Calculated properties

r2SCANh run on SnGa₂MgN₄ in Amm2, No. 38 finished: median of the energy distribution of optical transitions = 7.724 eV
r2SCAN run on ordered Cd₀.₅Zn₀.₅O in I4₁/amd, No. 141, at a pressure of 10 GPa finished: a = 4.484 Å, lattice parameter c = 8.723 Å, density = 7.945 g/cm^3, nearest-neighbor distance averaged over all atoms = 2.069 Å, d_min(O–first shell) = 2.009 Å, longest O–X distance (X = first-shell neighbor) = 2.352 Å
GW (G0W0@PBE) run on ordered Ge₀.₅Si₀.₅O₂ in I4₁md, No. 109, +3% equibiaxial strain in (001), other strain components zero finished: calculated band gap = 4.95 eV
r2SCAN0 run on In3GaAl4SbAs7 in Pm, +1.2% biaxial strain in the (100) plane finished: calculated minimum direct band gap = 1.665 eV
HSEsol run on Cd7ZnS6Se2 in P3m1 finished: calculated band gap = 1.62 eV
PBEsol run on Ga₂Cr₅Ti in P-4m2, No. 115, -1.5% strain applied along the [100] axis finished: near-Fermi-level density of states (DOS, window half-width ≈ 0.2 eV) = 0.749 states/eV per atom, E(ε) − E(0) = 2.546 meV/atom, uniaxial stress (tension positive) = -4.757 GPa
PET-OMAD-S (machine-learned potential) run on In₄HfSc in F-43m, No. 216 (remark: without LO-TO splitting) finished: ω_max(Γ) = 266 1/cm
HSE06+D3 run on C₈H₆O₄S₂W in P-1, No. 2 finished: a = 6.905 Å, lattice constant b = 7.662 Å, lattice parameter c = 12.28 Å, density = 2.396 g/cm^3, nearest-neighbor distance averaged over all atoms = 1.241 Å, d_min(O–first shell) = 1.145 Å [observed: a = 6.878, b = 7.6, c = 12.318 Å (single crystal, 100 K, single-crystal X-ray diffraction, on the paper's own axes)]
PET-OMat-S (machine-learned potential) run on Au₅Ti₃ in P4/mmm, No. 123 (remark: without LO-TO splitting) finished: ω_max(Γ) = 219 1/cm
HSE06+D3(BJ) run on C₄H₅NO₄Se in P-1, No. 2, +1.6% strain applied along the [010] axis finished: average volume per atom = 10.7 A^3/atom
LDA run on Ba2SrCaS4 in P2/m finished: average volume per atom = 27.4 A^3/atom
r2SCAN run on Zr₃GeP in P-1, No. 2 finished: average volume per atom = 20.2 A^3/atom
HSE06 run on LiNa₂SbS₄ in I-4, No. 82 (remark: doubtful: it includes the strain energy of another functional's geometry) finished: formation energy from the elements = -0.87 eV atom⁻¹
rVV10 run on paraelectric TaLiO₃, shear strain of +2.25% between the [0001] and [1-100] directions finished: calculated minimum direct band gap = 3.382 eV [observed: unstrained TaLiO3 (R3c): smallest direct gap = 4.9 eV (298 K)]
r2SCAN run on AlPd₃WMo₂Ge₂ in Pm, No. 6 finished: average volume per atom = 15.1 A^3/atom
vdW-DF3-opt2 run on Au₂Ta₂C in R-3m, No. 166 finished: formation energy from the elements = -0.39 eV atom⁻¹
HSE06 run on Al₂RuSr in Cmcm, No. 63 finished: formation energy from the elements = -0.39 eV atom⁻¹
HSE06 run on CuPt₄Ni₃ in P4/mmm, No. 123, at a pressure of 5 GPa finished: total magnetic moment per atom = 0.58 μ_B/atom
TM run on Ga₂In₃As₃Sb₂ in I-4m2, No. 119, -2.4% strain along the [100] axis, no transverse cell relaxation finished: uniaxial stress (tension positive) = -2.400 GPa
HSE06+D3 run on HT-CuCN, using the AgCN cell parameters (remark: doubtful: it relaxed to a cell whose proportions differ from the given one's by over 8%) finished: elastic stiffness constant C13 = -6.32 GPa, elastic stiffness constant C33 = 126.3 GPa, elastic stiffness constant C44 = 12.09 GPa, Voigt-Reuss-Hill Poisson ratio ν_VRH = 0.072
PBEsol run on Ga₂Zn₄La in Cmmm, No. 65, at a pressure of 5 GPa finished: average volume per atom = 16.6 A^3/atom
PBEsol run on Co₂Fe₅Ge in I4/mmm, No. 139 finished: near-Fermi-level density of states (DOS, window half-width ≈ 0.2 eV) = 0.980 states/eV per atom, spin polarization near the Fermi level = -54.49 %, highest spin magnetic moment among all atomic sites = 2.406 μ_B
SevenNet-l3i5 (machine-learned potential) run on LuSbO₄ in P2/c, No. 13 finished: bulk modulus K = 135 GPa
r2SCAN+rVV10 run on AsTe in Cmcm, No. 63 finished: density = 6.340 g/cm^3, nearest-neighbor distance averaged over all atoms = 2.712 Å, a = 3.004 Å, lattice constant b = 11.88 Å, lattice parameter c = 5.949 Å, ⟨d_NN⟩ (As site, 3-fold coordination) = 2.887 Å
r2SCAN run on Ga₂PtLa in Cmmm, No. 65, (010) biaxial strain, ε = -4.5% finished: calculated band gap = 0.00 eV
PBEsol run on Mn2S3 in R-3c, at 3 GPa finished: average volume per atom = 14.1 A^3/atom
PBEsol run on orthorhombic Al₆Mn, -2.4% strain applied along the [010] axis finished: near-Fermi-level density of states (DOS, window half-width ≈ 0.4 eV) = 0.322 states/eV per atom, E(ε) − E(0) = 4.946 meV/atom, uniaxial stress (tension positive) = -4.468 GPa
PBEsol run on PbGeSi₃ in C2/m, No. 12 finished: near-Fermi-level density of states (DOS, window half-width ≈ 0.2 eV) = 0.055 states/eV per atom
PET-OMat-S (machine-learned potential) run on Zn₃Ni₃Sc₆BC₂ in C2/m, No. 12 finished: average volume per atom = 15.7 A^3/atom
LDA run on C₄H₅NO₄S in P-1, No. 2 finished: electron band mass = 2.69 m0
r2SCAN run on cubic Laves phase Co₂Zr (remark: without LO-TO splitting) finished: ω_max(Γ) = 304 1/cm
PBEsol run on Hf3Ta2CrN6 in P3m1 finished: average volume per atom = 10.6 A^3/atom